Simulation summary

compound  space group  system  functional  remark  computed direct band gap [eV]  experiment
Y3InGaN5  R3m  -  r2SCAN+rVV10  -  1.940  -
zinc-blende boron monophosphide  -  -4.5% uniaxial strain along [111]  GFN1-xTB (tight binding)  -  2.601  BP (F-43m): smallest direct gap 4.25 eV (film, photo- and electroreflectance)
MoSeTe  P-3m1  -  DFT-LDA  -  1.275  -
Ca3AsCl3  #221  -  PBE+D3  -  1.758  -
LaKO2  #194  at 0.5 GPa  HSE06@PBE  -  2.772  -
Ge3Si5  #25  +1% biaxial strain in the (001) plane  GW (G0W0@PBE)  doubtful: the step to a band edge, which was taken from another method's bands, may not hold here  0.817  -
Cd2ZnF6  #164  -  rSCAN  -  4.148  -
rhombohedral potassium hexafluoroarsenate(V)  -  +1.5% uniaxial strain along [11-20]  HSE06@PBE  -  7.263  -
TiGe2O6  #5  +1.5% biaxial strain in the (001) plane  PBE0  -  6.831  -
Ba2HfZrO6  #123  -  HSE06@PBE  -  5.234  -
rock-salt YN  Fm-3m  +0.8% uniaxial strain along [110]  B3LYP  -  2.062  unstrained YN (Fm-3m): smallest direct gap 1.45 eV (powder, optical absorption edge)
BeCdSeS  Pmm2  -  HSE06@PBE  -  2.523  -
HfZr3O8  #65  -  TPSS  -  3.507  -
CsRbI8  #7  +2% biaxial strain in the (001) plane, other dimensions held  HSE06@PBE  -  2.647  -
Cd2HgTe3  C222  +3% biaxial strain in the (001) plane, other dimensions held  r2SCAN+rVV10  -  0.210  -
RbCuTe  #129  -  HSE06 hybrid DFT  -  1.177  -